DFT-PBEsol run on Ni₅SiAs in P4/mmm, -1% uniaxial strain along [001] finished: cell volume per atom = 11.5 Å³ per atom
DFT (r2SCAN) run on scheelite-type WSrO₄ finished: cell volume per atom = 14.8 Å³ per atom
hybrid DFT (HSE06) run on Pb4SnS4Se in R-3m, -1% biaxial strain in the (0001) plane finished: cell volume per atom = 26.4 Å³ per atom
DFT-PBEsol run on Na2PdC2 in P-3m1 finished: cell volume per atom = 17.9 Å³ per atom
hybrid DFT (HSE06) run on AlAgS₂ in R3̄m finished: cell volume per atom = 19.8 Å³ per atom; vs expt.: AlAgS2 (P3m1): volume 18.14 Å³/atom (diffraction)
MACE-MPA-0 (machine-learned potential) run on FeNiPd7 in Fmm2 finished: cell volume per atom = 14.6 Å³ per atom
hybrid DFT (HSE06) run on Sn₅Ge₂Si₃ in R3m finished: cell volume per atom = 27.9 Å³ per atom
DFT (r2SCAN) run on AuAg₂Ti in Fmmm finished: cell volume per atom = 17.1 Å³ per atom
DFT-PBEsol run on Fr₅HBr₄ in I4/m finished: cell volume per atom = 46.5 Å³ per atom
hybrid DFT (HSE06) run on TaAg₃S₂Te₂ in C2 finished: cell volume per atom = 28.0 Å³ per atom
PET-OMat-S (machine-learned potential) run on Cd₃Au₂ in P3̄m1 finished: cell volume per atom = 22.0 Å³ per atom
DFT (LDA) run on CuBa₂Si in R3m finished: cell volume per atom = 31.9 Å³ per atom
PBE0 run on GaAlB2P4 in Pm finished: cell volume per atom = 15.8 Å³ per atom
DFT (r2SCAN) run on ZnFr₄Sb₂ in R3̄m finished: cell volume per atom = 55.7 Å³ per atom
r2SCAN+SOC run on Mg2Cd4Se5Te in P3m1 finished: cell volume per atom = 29.1 Å³ per atom
PET-OMAD-S (machine-learned potential) run on ZnHgS2 in Pmn21 finished: cell volume per atom = 23.2 Å³ per atom
EAM (force field) run on C16 Zr2Ni in I4/mcm, +2.25% uniaxial strain along [110] finished: cell volume per atom = 17.9 Å³ per atom; vs expt.: unstrained Zr2Ni (I4/mcm): volume 18.47 Å³/atom (diffraction)
r2SCAN+SOC run on CaIrSn in P4/nmm, at 3 GPa finished: cell volume per atom = 22.2 Å³ per atom
PET-MAD-S 1.6 (machine-learned potential) run on WSi in Amm2 finished: cell volume per atom = 14.9 Å³ per atom
DFT-PBEsol run on BaAl2Se4 in I422 finished: cell volume per atom = 27.9 Å³ per atom
rev-vdW-DF2 run on IrPd₃GeSi₃ in R3 finished: cell volume per atom = 14.5 Å³ per atom
DFT (LDA) run on Li4IrCu in I422 finished: cell volume per atom = 14.5 Å³ per atom
SCAN+rVV10 run on Cr₃N₂ in R3̄m finished: cell volume per atom = 8.7 Å³ per atom
DFT (r2SCAN) run on Fe₃Cd₂Si in R3̄m finished: cell volume per atom = 14.7 Å³ per atom
DFT-PBEsol run on Ga₃NPSb in P3m1 finished: cell volume per atom = 19.5 Å³ per atom
AM05 run on AlB₃P₄ in Cm finished: cell volume per atom = 13.7 Å³ per atom
DFT (r2SCAN) run on AgPS in Pnma, +1.2% biaxial strain in the (001) plane finished: cell volume per atom = 21.0 Å³ per atom
DFT (r2SCAN) run on Ba4SbTe2Cl in I4/mmm finished: cell volume per atom = 42.6 Å³ per atom
hybrid DFT (HSE06) run on KMgBiBr6 in P312 finished: cell volume per atom = 36.4 Å³ per atom
Stillinger-Weber (force field) run on Zn₃Se₂Te in I4̄m2 finished: cell volume per atom = 24.7 Å³ per atom
PET-OMat-S (machine-learned potential) run on TaZr₂HfN₄ in P3m1 finished: cell volume per atom = 11.6 Å³ per atom
PET-OMAD-S (machine-learned potential) run on V2Ru3Zn in P4/mmm finished: cell volume per atom = 13.1 Å³ per atom